First-principles data

Zr4O2SbS (P-6m2), on the lattice of Zr4C2SbS | HISS | mean density of states in a window of roughly ±0.2 eV centred on EF: 0.483 states/eV per atom
zinc-blende InN, +6.75% shear strain between [110] and [001] | rVV10 | ΔE vs. the undeformed cell: 17.48 meV per atom | shearing stress (τ): 5.094 GPa
MgMnAu2 (Fm-3m) | GGA-PBEsol | average volume per atom: 16.3 A^3/atom
Sc3Ag2In (P4/mmm, tetragonal) | GGA-PBEsol | lowest optical phonon frequency at Γ (imaginary shown as negative): 76.88 cm^-1
FeCuGa2 (P4/mmm, tetragonal), -1.2% uniaxial strain along [001] | SevenNet-0 (machine-learned potential) | average volume per atom: 13.0 A^3/atom
C15 ScCo2, no spin | r²SCAN | mean density of states in a window of roughly ±0.2 eV centred on EF: 1.192 states/eV per atom
AuLi2 (Immm, orthorhombic) | GGA-PBEsol | S-wave velocity of the polycrystalline material: 1.557 km s⁻¹ | elastic-constant Debye temperature TD: 211.7 K
LiNbRhTl (F-43m) | optB88-vdW (remark: without LO-TO splitting) | highest phonon wavenumber at q = 0 (without LO–TO splitting): 377 cm^-1
HfAuAg (I4mm, tetragonal) | r²SCAN | mean density of states in a window of roughly ±0.2 eV centred on EF: 0.505 states/eV per atom | average vF: 2.512 10⁵ m/s | elastic stiffness coefficient c11: 158.3 GPa | elastic stiffness coefficient c12: 165.9 GPa | elastic stiffness coefficient c13: 114.3 GPa | elastic stiffness coefficient c33: 248.3 GPa
perovskite MgGeO3 (Pnma) | SG4 | average volume per atom: 9.2 A^3/atom [experimental value: MgGeO3 (C2/c): volume = 10.88 Å³/atom (293 K, diffraction)]
NiAg5In4 (C2/m, monoclinic), +2.4% biaxial strain in the (001) plane | GGA-PBEsol (remark: doubtful) | ΔE vs. the undeformed cell: 7.056 meV per atom
C12H8N2O4 (P-1, triclinic), at 2 GPa | HSE06+D3 | electron effective mass m*: 0.88 m_e
YCu (Cmcm), on the lattice of YAu | GGA-PBEsol | calculated band gap Eg: 0.00 eV [experimental value: unstrained YCu (B2 (CsCl type), Pm-3m): band gap = 0 eV (a metal, no gap)]
C10H10Cl2CdN6O2 (P-1, triclinic), +1.2% biaxial strain in the (001) plane | rVV10 | average volume per atom: 10.9 A^3/atom
AlGaN2 (P3m1, trigonal) | SCAN | orientationally averaged effective hole mass (harmonic average): 0.681 m_e
Cd4La3YPd8 (R-3m, rhombohedral) | PBEsol+SOC | calculated band gap Eg: 0.00 eV
ZrMo2O8 (P-3m1, trigonal) | SCAN+rVV10 | average volume per atom: 15.8 A^3/atom [experimental value: ZrMo2O8 (C2/c): volume = 13.00 Å³/atom (diffraction)]
C7H3F2N (P21/m), at 1.5 GPa | optB88-vdW | electron effective mass m*: 2.29 m_e
RbMg4Sb3 (P4/mmm, tetragonal), -1% uniaxial strain along [001] | HSE | calculated minimum vertical band gap: 1.533 eV | orientationally averaged effective hole mass (harmonic average): 0.531 m_e | ΔE vs. the undeformed cell: 0.304 meV per atom | uniaxial stress (+ tensile, − compressive): -0.311 GPa
Ca2YRuO6 (C2/m, monoclinic) | GGA-PBEsol (remark: not the ground state) | net magnetization: 0.30 μ_B/atom
KBa2O6I (R-3, rhombohedral) | SevenNet-l3i5 (machine-learned potential) | E_f: -1.78 eV/atom
Mn6FeAlO2 (Fm-3m, cubic) | GGA-PBEsol | E_f: -0.32 eV/atom
AlSiSb (P3m1, trigonal), -1.5% biaxial strain in the (11-20) plane | r²SCAN | lattice constant a: 4.149 Å | cell parameter along the c axis: 10.25 Å | ρ: 3.799 g/cm³ | nearest-neighbor distance averaged over all atoms: 2.520 Å | minimum distance from Si to its nearest neighbors: 2.437 Å | d_max from Si to its first coordination shell: 2.581 Å
C12H9NOS2 (P2_1/c, monoclinic), at 2 GPa | HSE06+D3(BJ) | lowest optical phonon frequency at Γ (imaginary shown as negative): 17.37 cm^-1